At the DFT (PBEsol) level, tetragonal Y2O2Se [I4/mmm] shows a volume per atom of 17.2 Å^3/atom.
According to DFT-LDA, cubic Hg3NF3 [Pm-3m] has a volume per atom of 15.2 Å^3/atom.
According to PET-OMAD-S (machine-learned potential), rhombohedral InGaZnO4 [R3m] (+1% (0001) biaxial strain) has a volume per atom of 11.8 Å^3/atom.
At the Tersoff (force field) level, wurtzite GaAs [P63mc] (-2.4% uniaxial strain along [1-100]) shows a volume per atom of 22.3 Å^3/atom. Experimentally, unstrained GaAs (F-43m) has a volume of 22.59 Å³/atom (diffraction).
According to DFT (PBEsol), Li2PbSi [P63/mmc] (at 2 GPa) has a volume per atom of 20.5 Å^3/atom.
At the EAM (force field) level, L10 CoPd shows a volume per atom of 13.2 Å^3/atom.
According to r2SCAN meta-GGA, B4NPSb2 [R3m] (at 1 GPa) has a volume per atom of 13.5 Å^3/atom.
At the r2SCAN+D3(BJ) level, fluoroperovskite CsCaF3 shows a volume per atom of 18.3 Å^3/atom.
At the PET-MAD-S 1.6 (machine-learned potential) level, monoclinic NbW2MoSi8 [P2/m] (+1.5% (010) biaxial strain) shows a volume per atom of 13.9 Å^3/atom.
According to PET-OMAD-S (machine-learned potential), B2 RuZr [Pm-3m] has a volume per atom of 16.8 Å^3/atom. In experiments on RuZr (Pm-3m), the volume is 17.16 Å³/atom (diffraction).
At the DFT (PBE) level, monoclinic MoGeSi [P2_1/m] (uniaxial strain ε = +3% along [100]) shows a volume per atom of 15.4 Å^3/atom.
According to r2SCAN meta-GGA, tetragonal TiSi2C3 [I-4m2] has a volume per atom of 11.3 Å^3/atom.
According to MACE-MPA-0 (machine-learned potential), HfMoN2 [P4/mmm] has a volume per atom of 11.1 Å^3/atom.
At the PET-MAD-S 1.6 (machine-learned potential) level, A15 Nb3Sn [Pm-3n] (at 6 GPa) shows a volume per atom of 18.0 Å^3/atom. In experiments on Nb3Sn (Pm-3n) at ambient pressure, the volume is 18.49 Å³/atom (diffraction).
According to optB88-vdW, hexagonal ZnIn2S4 [P6_3mc] (uniaxial strain ε = -1% along [1-100]) has a volume per atom of 23.8 Å^3/atom. Measurements on unstrained ZnIn2S4 (P63mc) find a volume of 22.63 Å³/atom (diffraction).
At the MACE-MPA-0 (machine-learned potential) level, K5Sr2P3 [Fmmm] shows a volume per atom of 33.0 Å^3/atom.
According to DFT (PBEsol), PtMn [P4/mmm] (at 10 GPa, started as P4/mmm) has a volume per atom of 13.9 Å^3/atom. As measured, PtMn (P4/mmm) at ambient pressure has a volume of 14.66 Å³/atom (diffraction).
At the PBE+U level, monoclinic V2S3O10 [C2/c] shows a volume per atom of 12.6 Å^3/atom.
According to rigid-ion Morse (force field), monoclinic ordered MgSn0.5Ge0.5O3 [Cm] (-0.8% (100) biaxial strain) has a volume per atom of 11.8 Å^3/atom.
According to DFT (PBE), rhombohedral TiVO3 [R3c] has a volume per atom of 10.3 Å^3/atom.
According to r2SCAN meta-GGA, trigonal ordered TiTa1.5Nb1.5C2 [P3m1] (uniaxial strain ε = -0.5% along [0001]) has a volume per atom of 13.7 Å^3/atom.
According to DFT (PBE), monoclinic InAuS3 [C2/c] (+1.2% (100) biaxial strain) has a volume per atom of 23.4 Å^3/atom.
At the r2SCAN meta-GGA level, trigonal ScInAlN3 [P3m1] (17% unlike-species pairs, P3m1 ordering) shows a volume per atom of 10.8 Å^3/atom.
At the DFT (PBE) level, tetragonal Ba2TiSnO6 [P4/mmm] (-2.4% (100) biaxial strain) shows a volume per atom of 13.5 Å^3/atom.
According to MACE-MPA-0 (machine-learned potential), tetragonal La2PbGeO6 [I4/m] has a volume per atom of 14.6 Å^3/atom.
According to DFT-LDA, tetragonal ordered MgS0.5Se0.5 [P-4m2] has a volume per atom of 24.1 Å^3/atom.
According to PET-OMat-S (machine-learned potential), cubic AlMoCo4 [F-43m] has a volume per atom of 11.8 Å^3/atom.
According to PET-MAD-S 1.6 (machine-learned potential), merenskyite (PdTe2) (pressure: 3 GPa) has a volume per atom of 23.9 Å^3/atom. In experiments on PdTe2 (P-3m1) at ambient pressure, the volume is 23.90 Å³/atom (113 K, diffraction).
At the GFN1-xTB (tight binding) level, 4H-SiC [P63mc] (-1.6% biaxial strain in the (11-20) plane) shows a volume per atom of 11.0 Å^3/atom. In experiments on unstrained SiC (R3m), the volume is 10.35 Å³/atom (diffraction).
According to DFT (PBEsol), orthorhombic PdNiSn2 [Pmn2_1] has a volume per atom of 17.7 Å^3/atom.
According to DFT (PBEsol), orthorhombic CaFe2O4 [Cmcm] (uniaxial strain ε = -1% along [001]) has a volume per atom of 10.1 Å^3/atom.
According to DFT (PBE), trigonal CdZn2O3 [P3m1] (+2% (0001) biaxial strain) has a volume per atom of 14.0 Å^3/atom.